Calculated properties

| Compound | Space group | System | Functional | Remark | Result | measured |
|---|---|---|---|---|---|---|
| Nb2WCo4Cu intermetallic | #47 | - | PBEsol | - | DOS near E_F (about ±0.4 eV) 0.900 states/eV per atom | - |
| SrAgAl5Ga intermetallic | #99 | - | r2SCAN+SOC | - | DOS near E_F (about ±0.4 eV) 0.242 states/eV per atom; energy relative to the composition-weighted average of SrAgAl6 and SrAgGa6 in their P4/mmm forms -45.44 meV per atom | - |
| SrAuZnGa2 | I-4m2 | neutral Ga vacancy, 25-atom cell | BEEF-vdW | - | DOS near E_F (about ±0.4 eV) 0.459 states/eV per atom | - |
| CoPd intermetallic | #51 | - | r2SCAN | - | DOS near E_F (about ±0.4 eV) 0.814 states/eV per atom; spin polarisation near the Fermi level -69.33 %; largest on-site spin moment 2.186 μ_B; mixing energy relative to Co and Pd in the P63/mmc structure -4.001 meV per atom | Co0.5Pd0.5 (alloy, Fm-3m): ordered moment 1.97 μB (for Co, magnetic diffuse neutron scattering) |
| Sc4AsS2 | P21/m | Si substituting for As, 1 in 4 | HSE06 | - | DOS near E_F (about ±0.4 eV) 0.429 states/eV per atom | - |
| CoFe | P-6m2 | neutral Fe vacancy, 36-atom cell | r2SCAN | - | DOS near E_F (about ±0.4 eV) 0.941 states/eV per atom; spin polarisation near the Fermi level -71.70 %; total spin magnetic moment of the cell 78.95 μ_B; largest on-site spin moment 2.849 μ_B | - |
| tantalum niobium molybdenum sulfide (TaNb2MoS8) | #8 | - | r2SCAN+D3(BJ) | - | DOS near E_F (about ±0.4 eV) 0.536 states/eV per atom | - |
| V3Ag2S6Te | #189 | N on the S site (4-fold site), 16.7% N doping | revTPSS | - | DOS near E_F (about ±0.4 eV) 0.498 states/eV per atom | - |
| calcium copper phosphide (CaCu4P2) | #166 | Co on the Cu site (6-fold site), sublattice concentration 1/16 | HSE06 | - | DOS near E_F (about ±0.4 eV) 0.162 states/eV per atom | - |
| Pd2AgAuZn intermetallic | #63 | - | PBEsol | - | DOS near E_F (about ±0.4 eV) 0.272 states/eV per atom; shear modulus (VRH average) 49.40 GPa; VRH Young's modulus 134.6 GPa; Γ-point frequency of the computational cell's topmost phonon branch 228.2 cm^-1; energy relative to the composition-weighted average of Pd2Au2Zn and Pd2Ag2Zn in their I4/mmm forms -16.27 meV per atom; Poisson's ratio ν_H in the Hill approximation 0.362 | - |
| RuRh3 intermetallic | #139 | neutral vacant Ru site, supercell size: 32 atoms | PBEsol | - | DOS near E_F (about ±0.4 eV) 1.222 states/eV per atom | - |
| Mg3ZrCu4 | R-3m | Mo substituting for Zr, 1 in 4 | rev-vdW-DF2 | - | DOS near E_F (about ±0.4 eV) 0.439 states/eV per atom | - |
| Sc2HfRu3 intermetallic | #164 | neutral vacant Ru site (next to 4 Hf and 4 Sc), supercell size: 36 atoms | HSE06 | - | DOS near E_F (about ±0.4 eV) 0.443 states/eV per atom | - |
| Hf2CSn | #160 | - | optPBE-vdW | - | DOS near E_F (about ±0.4 eV) 0.341 states/eV per atom | - |
| Y2Au2Pb intermetallic | #136 | (100) facet, d_slab = 15.9 Å | HSE06 | - | DOS near E_F (about ±0.4 eV) 0.441 states/eV per atom | - |
| BaIrRhB2 | I-4m2 | neutral Ir interstitial, 25-atom cell | HSE06 | - | DOS near E_F (about ±0.4 eV) 0.195 states/eV per atom | - |
| As3Se2 | R-3m | neutral As vacancy (3-fold site), 35-atom cell | r2SCAN+D3(BJ)-ATM | - | DOS near E_F (about ±0.4 eV) 0.354 states/eV per atom | - |
| titanium niobium carbide (TiNbC) | #166 | - | r2SCAN | - | DOS near E_F (about ±0.4 eV) 0.628 states/eV per atom | - |
| CrPd5P | P4/mmm | C substituting for P, 1 in 4 | r2SCAN | - | DOS near E_F (about ±0.4 eV) 0.644 states/eV per atom; spin polarisation near the Fermi level 63.22 %; total spin magnetic moment of the cell 14.33 μ_B; largest on-site spin moment 3.573 μ_B | - |
| titanium oxide (Ti5O9) | #2 | C on the O site (site 8 of 9), sublattice concentration 1/18 | r2SCAN+D3(BJ) | - | DOS near E_F (about ±0.4 eV) 0.406 states/eV per atom; spin polarisation near the Fermi level 44.83 %; total spin magnetic moment of the cell 1.991 μ_B; largest on-site spin moment 0.254 μ_B | - |
| Pd2Au3In intermetallic | #70 | neutral vacant In site, supercell size: 36 atoms | GAM | - | DOS near E_F (about ±0.4 eV) 0.333 states/eV per atom | - |
| hafnium gallium silicide (Hf2GaSi2) | #12 | - | PBEsol | - | DOS near E_F (about ±0.4 eV) 0.399 states/eV per atom | - |
| strontium lanthanum platinum phosphide (SrLaPt2P2) | #194 | - | r2SCAN+D3(BJ) | - | DOS near E_F (about ±0.4 eV) 0.304 states/eV per atom | - |
| SnVS3Se | #46 | Cl on the Se site, 25% Cl doping | TM | - | DOS near E_F (about ±0.4 eV) 0.406 states/eV per atom; spin polarisation near the Fermi level 75.44 %; total spin magnetic moment of the cell 4.958 μ_B; largest on-site spin moment 1.418 μ_B | - |
| Nb2BGe | #194 | Ga on the Ge site, sublattice concentration 1/8 | PBEsol | - | DOS near E_F (about ±0.4 eV) 0.432 states/eV per atom | - |
| Ir3Rh intermetallic | #123 | - | r2SCAN+SOC | - | DOS near E_F (about ±0.4 eV) 0.997 states/eV per atom | - |
| Ca3HfPd4 intermetallic | #123 | neutral vacant Pd site (8-fold site), supercell size: 32 atoms | HSE06 | doubtful | DOS near E_F (about ±0.4 eV) 0.418 states/eV per atom | - |
| Rh3Al intermetallic | #139 | Pb on the Al site, sublattice concentration 1/8 | optPBE-vdW | - | DOS near E_F (about ±0.4 eV) 0.913 states/eV per atom | - |
| lead oxide (PbO2) | #62 | Nb on the Pb site, 25% Nb doping | HSE06 | - | DOS near E_F (about ±0.4 eV) 0.086 states/eV per atom | - |
| titanium selenide (Ti5Se4) | #87 | Bi on the Ti site (7-fold site), 6.67% Bi doping | r2SCAN+SOC | - | DOS near E_F (about ±0.4 eV) 0.681 states/eV per atom | - |
| rubidium platinum oxide (Rb3PtO4) | #139 | neutral vacant Rb site (4-fold site), supercell size: 32 atoms | PBEsol | - | DOS near E_F (about ±0.4 eV) 0.981 states/eV per atom | - |
| VIr2Co intermetallic | #123 | - | r2SCAN+SOC | - | DOS near E_F (about ±0.4 eV) 0.633 states/eV per atom | - |